Computed values

Calculations on the (11-20) facet of LiNbS3 in R3c (9.5 Å film) with PBE yield an electron affinity of 5.2 eV.

Calculations on the (001) facet of cotunnite-type strontium hydride in Pnma (18.0 Å film) with PBEsol yield an electron affinity of 1.4 eV.

Calculations on a two-dimensional (2D) nanosheet of Sb2SeTe2 in R3m (1 layer) with r2SCAN+D3(BJ) (remark: doubtful) yield an E_vac − E_VBM of 5.0 eV.

With r2SCAN+rVV10, we obtain for a two-dimensional (2D) nanosheet of theophrastite (H2NiO2) (3 layers) an electron affinity of 0.9 eV.

Calculations on RuFe2Co3 in P4/mmm with PBEsol yield a lattice parameter a of 2.726 Å, a cell parameter along the c axis of 9.070 Å, a crystal density of 9.595 g/cc, an average nearest-neighbor distance ⟨dNN⟩ of 2.422 Å and an average bond length from Co to its 12 closest atoms of 2.543 Å.

Calculations on K2AgSb in Cmcm with HSE06 yield a theoretical band-gap energy of 1.7 eV.

Calculations on Ag5PS4 in Cmc2_1 with PBEsol yield an electron effective mass of 0.25 m₀.

Calculations on TiMo2NbS8 in P3m1 with PBE+D3(BJ) yield a lattice parameter a of 3.220 Å and a cell parameter along the c axis of 23.81 Å.

With PBEsol, we obtain for the (10-10) facet of MnCu in R-3m (3.5 Å film) (remark: doubtful) a surface formation energy of 2.7 J/m².

Calculations on Ta6SnPb in Pm-3 with PBEsol yield a formation energy of 0.1 eV atom⁻¹.

Calculations on the (010) facet of Ga2AlN3 in Imm2 (19.1 Å film) with MACE-MPA-0 (machine-learned potential) yield a surface formation energy of 1.6 J/m².

Calculations on the (110) facet of sphalerite zinc selenide (11.9 Å film) with PET-OMAD-S (machine-learned potential) yield a surface formation energy of 0.4 J/m². As measured, the (110) surface of ZnSe (F-43m) has a surface energy of 0.6 J/m² ((110) face, fracture energy, fracture experiments).

With PBEsol, we obtain for the (100) surface of In2Te5 in I4/m (12.0 Å film) a theoretical lowest direct band-gap energy E_dir of 1.044 eV.

With PBE0@PBE, we obtain for the (110) facet of strontium carbonate in Pnma (8.4 Å film) an electron affinity of 1.6 eV.

Calculations on Fe5Ni3B4 in Pm with r²SCAN (remark: doubtful: it includes the strain energy of another functional's geometry) yield a formation energy of -0.2 eV atom⁻¹.

Calculations on a bismuth substitutional on tellurium in platinum ditelluride in P-3m1 (1 in 18) with PBE+D3(BJ) yield an electronic DOS in a window of about ±0.4 eV centered on the Fermi energy of 0.368 states/eV per atom.

Calculations on a (111) surface slab of nickel disilicide (about 12 Å thick, with Ti for the outermost Si) with WC yield a largest atomic spin magnetic moment of 0.000 Bohr magnetons.

With SCAN, we obtain for Ag4CaCdN2I2 in I4/mmm (remark: doubtful: it includes the strain energy of another functional's geometry) a ΔE_mix vs. P4/mmm Ag2CaNI and P4/mmm Ag2CdNI of -20.04 meV/atom.

With HSE06@PBE, we obtain for a two-dimensional (2D) nanosheet of rhombohedral tungsten disulfide (3 layers) (remark: doubtful) an E_vac − E_VBM of 5.4 eV. In experiments on WS2 (R3m), the ionisation energy is 5.74 eV (film, 1 layer).

Calculations on the (001) facet of rock-salt scandium bismuthide in Fm-3m (12.0 Å film) with PBEsol yield an average nearest-neighbor distance ⟨dNN⟩ of 2.933 Å, a film thickness measured between the outermost atomic centers of 9.278 Å and a minimum interatomic distance of 2.883 Å.

Calculations on a gallium substitutional on silicon in Si2GeO6 in C2 (1 in 8) with r²SCAN (remark: doubtful: it includes the strain energy of another functional's geometry) yield a substitutional energy of 6.1 eV.

Calculations on lithium orthogermanate in Cmcm with LDA yield a cell volume per atom of 9 Å^3/atom. In the lab, it shows a volume of 9.60 Å³/atom (diffraction).

Calculations on RuNi in R-3m with PBE (remark: doubtful: it includes the strain energy of another functional's geometry) yield a formation energy of 0.2 eV atom⁻¹.

Calculations on a sheet of Bi2Te3 in R-3m (3 layers) with PBE+D3(BJ) yield an electron affinity of 4.4 eV. When Bi2Te3 (R-3m) is measured, the electron affinity is 5.2 eV.